Simulation summary

| Crystal | Space group | Case | Theory | Remark | Result | lab value |
|---|---|---|---|---|---|---|
| monoclinic Mo5Ag | #10 | (100) surface, thickness t = 10.7 Å | r²SCAN | - | surface energy γ 2.8 J/m2 | - |
| cubic TiAl12 | #204 | (001) surface, thickness t = 3.8 Å | PBEsol+DMFT | - | highest long-lived on-site d-electron moment in the paramagnetic (PM) phase 0.632 μB; maximum instantaneous local moment of a d shell 1.764 μB; mass enhancement m*/m 1.130 | - |
| Ce2Mn3FeGe4 | C222 | - | PET-OMat-S (machine-learned potential) | - | GH 48.69 GPa; Hill Young's modulus EH 125.6 GPa; max. Γ phonon freq. (computed cell) 281.4 cm^-1; Poisson's ratio (Voigt–Reuss–Hill average) 0.290; longitudinal sound speed in the polycrystalline material 4.642 km s⁻¹; speed of sound (shear waves, polycrystal) 2.525 km s⁻¹ | - |
| tetragonal Nb5W2 | #139 | (100) surface, thickness t = 6.4 Å | HISS | doubtful: it includes the strain energy of another functional's geometry | surface energy γ 3.3 J/m2 | - |
| TaV5C4 | C2/m | (100) surface, 18.4 Å film | WC | - | work function 4.0 eV | - |
| tetragonal In2BSb3 | #119 | - | r²SCAN | - | lattice parameter along the a axis 4.268 angstrom; unit-cell parameter c 19.08 angstrom; calculated density 5.789 g cm⁻³; average nearest-neighbour interatomic distance 2.611 angstrom; separation of the closest pair of atoms 2.451 angstrom | - |
| In2SeS | P63mc | - | rVV10 | - | lowest zone-center optical phonon frequency (negative if imaginary) 13.08 cm^-1 | - |
| tetragonal LiBaOH | #129 | neutral barium vacancy, periodic cell with 32 atoms | r²SCAN | doubtful: the moment doesn't fit the electron count, so bands are partly filled on this k-mesh | calculated widest DOS gap near the Fermi level EF 3.113 eV; calculated E_LUMO − E_HOMO 0.000 eV | - |
| orthorhombic Fe5Ag2Pt2Ni | #25 | - | PBEsol | - | calculated E_gap 0.0 eV | - |
| tetragonal Cs4RhO4 | #87 | (100) surface, thickness t = 17.2 Å | SCAN+rVV10 | not the ground state | valence band maximum below the vacuum level 1.9 eV | - |
| SrV3O7 | Pmmn | Au substituting for V (10-fold site), 8.33% Au | r²SCAN+D3(BJ)-ATM | - | total magnetic moment per cell 8 μB; highest spin moment of any atom 0.773 μB | - |
| hexagonal ordered W0.75Mo0.25S1.5Se0.5 | #187 | neutral tungsten vacancy (next to 3 S and 3 Se), periodic cell with 36 atoms | HSE06 | - | calculated E_LUMO − E_HOMO 0.000 eV | - |
| monoclinic Ba2CaMoO6 | #12 | oxygen-site fluorine (4-fold site), 1/18 substitution | r²SCAN | - | ΔE_sub -0.9 eV | - |
| TiNb3C3 | R3m | - | MACE-MPA-0 (machine-learned potential) | without LO-TO splitting | highest Γ-point phonon frequency 619 cm^-1 | - |
| tetragonal Sc3Rh2Al | #123 | neutral rhodium vacancy, supercell size: 24 atoms, reference: pure elements | r²SCAN | - | E_f 2.6 eV | - |
| monoclinic TiAu4 | #12 | - | r²SCAN+rVV10 | - | N(E) within ~0.4 eV of EF 0.676 states/eV per atom | - |
| tetragonal ZrTa2Ir9 | #123 | neutral iridium vacancy (site 2 of 4), supercell size: 24 atoms, reference: pure elements | r²SCAN | - | E_f 3.4 eV | - |
| Ni | R-3m | - | r²SCAN | - | N(E) within ~0.2 eV of EF 1.066 states/eV per atom; average band velocity magnitude at EF 3.067 10⁵ m/s; spin polarisation in the vicinity of the Fermi level -72.96 %; highest spin moment of any atom 0.799 μB | Ni (Fm-3m): ordered moment 0.62 μB (for Ni, neutron scattering) |
| monoclinic Ag2GaAl6 | #12 | (100) surface, thickness t = 8.5 Å | HSE06 | doubtful: it includes the strain energy of another functional's geometry | surface energy γ 0.9 J/m2 | - |
| trigonal Nb3V4Sn2 | #164 | (11-20) surface, thickness t = 9.0 Å | r²SCAN | - | N(E) within ~0.2 eV of EF 1.028 states/eV per atom | - |
| cubic ordered PtIn0.5Ga1.5 | #224 | - | r²SCAN | - | formation energy -0.6 eV per atom | - |
| orthorhombic PbO2 | #58 | (010) surface, thickness t = 12.5 Å | HSEsol+SOC | - | calculated Eg (direct) 1.159 eV | - |
| monoclinic VPdTe4 | #8 | ultrathin sheet, 1-layer slab | rVV10 | doubtful | work function 4.7 eV | - |
| A15 Nb3Al | #223 | niobium-site tantalum, 1/24 substitution | PBEsol | - | ΔE_sub 0.1 eV | - |